First-principles data

zinc metastannate (ZnSnO3) (space group R3c, No. 161), -1.2% biaxial strain in the (0001) plane
functional: rev-vdW-DF2
electron effective mass: 0.17 m_e

ordered In0.5Ga0.5S0.5Se0.5, 2D form, -0.75% biaxial strain in its plane
functional: PBEsol
remark: doubtful
ionization potential: 5.6 eV

InGa3Al2As6 (space group P3m1, No. 156), -1% biaxial strain in the (11-20) plane
functional: PBEsol
remark: doubtful: the gap is so narrow that the bands may be inverted
hole mass (harmonic mean over directions): 0.144 m_e

beta-NaFeO2-type magnesium silicon nitride
functional: PBEsol
volume: 11 Å³/atom

alpha-BeCl2 (space group Ibam)
functional: PET-OMAD-S+D3(BJ) (machine-learned potential)
lowest optical phonon at the zone centre (negative if imaginary): 72.32 cm⁻¹

ordered Si0.5Ge0.5 (space group P-6m2, No. 187)
functional: GW (G0W0@PBE)
calculated band gap: 0.9 eV
measured: Si0.5Ge0.5 (alloy, amorphous): optical gap = 1.43 eV (film, hydrogenated a-Si,Ge:H, about 50 at.% Ge, magnetron sputtered, Tauc plot)

ordered In0.5Ga0.5Se0.5Te0.5 (space group P-6m2, No. 187)
functional: LDA
volume: 29 Å³/atom

niobium disulfide (NbS2) (space group P-3m1, No. 164), at 8 GPa
functional: SCAN
calculated band gap: 0.0 eV
measured: NbS2 (P63/mmc) at ambient pressure: band gap = 0 eV (a metal, no gap)

In4Al2B2Sb3As5 (space group Pm, No. 6)
functional: PET-OMAD-S+D3(BJ) (machine-learned potential)
remark: without LO-TO splitting
highest zone-center phonon: 579 cm-1

ordered Ta0.5Nb0.5As0.5P0.5 (space group Imm2, No. 44), +1.6% biaxial strain in the (001) plane
functional: PET-OMAD-S (machine-learned potential)
energy relative to the unstrained cell: 7.627 meV/atom
mean in-plane stress, positive in tension: 4.769 GPa

PbSrSn2O6 (space group P4/mmm, No. 123)
functional: r²SCAN
electron effective mass: 0.26 m_e

sodium orthosilicate (Na4SiO4) (space group P-1, No. 2), -1% uniaxial strain along [010]
functional: PBE
energy relative to the unstrained cell: 0.372 meV/atom
uniaxial stress, positive in tension: -0.857 GPa

lithium thiogallate (LiGaS2) (space group P3m1, No. 156)
functional: PBE
remark: without LO-TO splitting
highest zone-center phonon: 452 cm-1

TiMoRu2Si2 (space group Pmc21, No. 26)
functional: SevenNet-0 (machine-learned potential)
lowest optical phonon at the zone centre (negative if imaginary): 63.76 cm⁻¹

In3Au5O4 (space group C2/m, No. 12)
functional: PBE+D4
density of states within about 0.4 eV of the Fermi level: 0.176 states/eV per atom

KAuBrI (space group R3m, No. 160), at 1.5 GPa
functional: HSEsol
calculated smallest direct gap: 1.174 eV

K3Cl2Br (space group I4/mmm), +2% uniaxial strain along [110]
functional: PBEsol
lattice constant a: 4.540 Å
lattice constant c: 19.00 Å
density: 2.275 g/cm³
mean distance to the nearest neighbour: 3.122 Å
shortest distance from Cl to its first shell of neighbours: 3.097 Å
longest distance from Cl to its first shell of neighbours: 3.246 Å

hafnium oxide (HfO2) (space group P-3m1, No. 164)
functional: PBE+D3(BJ)
formation energy: -3.4 eV/atom
measured: HfO2 (phase not stated): formation enthalpy = -1113 kJ/mol (298 K)

VZn2Al (space group P4/mmm, No. 123), -1% biaxial strain in the (100) plane
functional: LDA
volume: 13 Å³/atom

K2Zn3N2Te (space group P6/mmm, No. 191)
functional: LDA
formation energy: -0.3 eV/atom

Sn2GeSi7 (space group Imm2), +4.5% shear strain between [001] and [100]
functional: GFN1-xTB (tight binding)
energy relative to the unstrained cell: 5.589 meV/atom
shear stress: 1.692 GPa

Cu2OSe (space group P-4m2)
functional: PBE+D3(BJ)
remark: doubtful: it includes the strain energy of another functional's geometry
formation energy: -0.2 eV/atom

ordered Al0.5Ga0.5 (space group P4/mmm, No. 123), at 6 GPa
functional: rVV10
remark: doubtful
density of states within about 0.2 eV of the Fermi level: 0.367 states/eV per atom

rhombohedral graphite (carbon) (space group R-3m, No. 166), +2% biaxial strain in the (0001) plane, other dimensions held
functional: GFN1-xTB (tight binding)
calculated band gap: 0.0 eV
measured: unstrained C (diamond, Fd-3m): band gap = 5.48 eV (CVD)

marcasite-type RuAs2 (space group Pnnm)
functional: MS2
volume: 17 Å³/atom
measured: volume = 16.61 Å³/atom (diffraction)

Ga3P2N, 2D form
functional: PBE
mean in-plane Young's modulus of the sheet: 74.14 N/m

BiSbS3, 2D form
functional: PBE
mean distance to the nearest neighbour: 2.755 Å
height between the outermost atoms: 6.581 Å
lattice constant a: 3.985 Å
mean distance from the S site to its first shell of neighbours: 2.833 Å

Mo3ReS8 (space group Imm2, No. 44), +2% biaxial strain in the (010) plane, other dimensions held
functional: rev-vdW-DF2
density of states within about 0.4 eV of the Fermi level: 0.332 states/eV per atom
energy relative to the unstrained cell: 8.814 meV/atom
mean in-plane stress, positive in tension: 3.969 GPa

Ti2NbWCo8 (space group Pmm2, No. 25), +2% biaxial strain in the (010) plane
functional: SevenNet-l3i5 (machine-learned potential)
volume: 13 Å³/atom

InFe3O6 (space group C2/m, No. 12)
functional: PBE+U
volume: 12 Å³/atom

Mo3CrN4 (space group P-3m1), +1.6% uniaxial strain along [1-100]
functional: r²SCAN
volume: 10 Å³/atom

Zr3N (space group R-3c, No. 167), -2.25% biaxial strain in the (0001) plane
functional: PBE+rVV10L
density of states at the Fermi level: 0.864 states/eV per atom